- LaMnFeSi₂ [No. 119]: HSE06 calculated bandgap energy 0.00 eV
- Pb₆S₂SeTe₃ [No. 12], (010) slab, 13.2 Å thick layer: HSE06 calculated bandgap energy 1.52 eV
- ZrNi₂Sn [No. 194], (101̄0) slab, 11.0 Å thick layer: HSE06 calculated bandgap energy 0.00 eV; vs measured: bulk ZrNi2Sn (Heusler, Fm-3m): band gap 0 eV (a metal, no gap)
- ZrIr₂Zn [No. 225]: HSE12+SOC calculated bandgap energy 0.00 eV
- Sc₅GeTe₄ [No. 87], (100) slab, 9.1 Å thick layer: r2SCAN+D3(BJ)-ATM+SOC calculated bandgap energy 0.00 eV
- ZrSe2 [P-6m2], sheet, 2 layers: HSE03 calculated bandgap energy 0.42 eV; vs measured: ZrSe2 (P-3m1): band gap 1.1 eV (film, doped, 1 layer, 300 K, ARPES)
- Fr₂RbLuF₆ [No. 225], (110) slab, 10.2 Å thick layer: r²SCAN calculated bandgap energy 5.08 eV
- PtCu₂Al [No. 12], (010) slab, 5.5 Å thick layer: r²SCAN calculated bandgap energy 0.00 eV